DFT results

## Ba2TiNbO6 in P-3m1
DFT-LDA results
remark: doubtful
electronic density of states at the Fermi level N(E_F): 0.080 states/eV per atom

## LaCuS2 in P2_1/c
GGA-PBEsol results
harmonic average of the effective mass of holes over crystal directions: 0.454 m_e

## ZrSiO4 in F-43m
rigid-ion Morse (force field) results
bulk elastic modulus: 106 GPa
observed: ZrSiO4 (zircon, I41/amd): bulk modulus 233.3 GPa (293 K, resonant ultrasound spectroscopy)

## cubic CaTiO3 in Pm-3m
GGA-PBE results
bulk elastic modulus: 175 GPa
observed: CaTiO3 (Pnma): bulk modulus 175 GPa (ultrasonic interferometry)